{"formula": "Y5ScN6", "sg": "C2/m", "xc": "rev-vdW-DF2", "remark": "doubtful: the gap is so narrow that the bands may be crossed or inverted", "calculated band gap [eV]": 0.1}
{"formula": "Ti₂S₂SeTe", "sg": "P3m1", "xc": "r2SCAN meta-GGA", "calculated band gap [eV]": 0.0}
{"formula": "Mg₂Cd₄STe₅", "sg": "P3m1", "xc": "PBE0-1/3", "calculated band gap [eV]": 2.9}
{"formula": "trilithium phosphate (Li₃PO₄)", "sg": "P4̄3m", "xc": "SCAN+rVV10", "calculated band gap [eV]": 5.9, "expt.": "Li3PO4 (γ, Pnma): band gap = 8.0 eV (single crystal)"}
{"formula": "wolframite-type indium vanadate", "sg": "P2/c", "xc": "rev-vdW-DF2+U", "calculated band gap [eV]": 2.0}
{"formula": "CrPb2", "sg": "P6222", "xc": "AM05", "remark": "not the ground state", "calculated band gap [eV]": 0.0}
{"formula": "AlPd₃", "sg": "Immm", "xc": "DFT (PBEsol)", "calculated band gap [eV]": 0.0}
{"formula": "Zr2Cu4ZnAl", "sg": "P-3m1", "case": "on the lattice of Zr2Ni4ZnAl", "xc": "BEEF-vdW", "calculated band gap [eV]": 0.0}
{"formula": "magnesium sulphide (MgS)", "sg": "I4̄m2", "case": "at the lattice parameters of MnS", "xc": "DFT-LDA", "calculated band gap [eV]": 3.3}
{"formula": "Zn₃Cd₃SeTe₅", "sg": "P3m1", "case": "pressure: 2 GPa", "xc": "r2SCAN0", "calculated band gap [eV]": 2.1}
{"formula": "TiNiCuAl", "sg": "F-43m", "case": "at 4 GPa", "xc": "DFT (PBEsol)", "calculated band gap [eV]": 0.0}
{"formula": "MoTi₅", "sg": "P4/mmm", "xc": "HSE06 hybrid DFT", "calculated band gap [eV]": 0.0}
{"formula": "Sr2CdSe2F2", "sg": "P-4m2", "case": "on the lattice of Ba2CdSe2F2", "xc": "HSE06 hybrid DFT", "calculated band gap [eV]": 2.4}
{"formula": "CaPbF6", "sg": "R-3", "xc": "HSE06 hybrid DFT", "calculated band gap [eV]": 5.9}
{"formula": "Ga₃Sr₂Ge", "sg": "Pmm2", "case": "at the lattice parameters of Sr₂Al₃Ge", "xc": "HSE06 hybrid DFT", "calculated band gap [eV]": 0.0}
{"formula": "Al4PAs2Sb", "sg": "P-4m2", "case": "on the lattice of Ga4PAs2Sb", "xc": "HSE06 hybrid DFT", "calculated band gap [eV]": 1.7}
{"formula": "Hg₂Li₂PSb", "sg": "R3m", "case": "-1.5% [11̄00] uniaxial strain, lateral dimensions fixed", "xc": "rSCAN", "calculated band gap [eV]": 0.0}
{"formula": "alpha-tin(II) sulfide", "sg": "Pnma", "case": "+3% (001) biaxial strain", "xc": "GW (G0W0 from r2SCAN)", "calculated band gap [eV]": 1.6, "expt.": "unstrained SnS (orthorhombic (GeS-type, Pnma)): band gap = 1.16 eV (single crystal, 20 K, x-polarised optical absorption)"}
{"formula": "ScBiSbInO6", "sg": "R3", "case": "at 2 GPa", "xc": "GW (G0W0 from HSE06)", "calculated band gap [eV]": 4.5}
{"formula": "Sn2SeTe", "sg": "P4/nmm", "case": "on the lattice of Pb2SeTe", "xc": "HSE06 hybrid DFT", "calculated band gap [eV]": 0.6}
{"formula": "PdNiAgIn2", "sg": "P3m1", "xc": "LAK", "calculated band gap [eV]": 0.0}
{"formula": "Mo₂S₂SeTe", "sg": "P1", "xc": "HSE06+D3(BJ)", "calculated band gap [eV]": 1.1}
{"formula": "stannite CCdTS", "case": "uniaxial [001] strain of +2.4%", "xc": "PBE0", "calculated band gap [eV]": 1.9, "expt.": "unstrained Cu2CdSnS4 (tetragonal, I-42m): band gap = 1.39 eV"}
{"formula": "GaAu₂LuS₄", "sg": "I4̄", "xc": "r2SCAN meta-GGA", "calculated band gap [eV]": 1.1}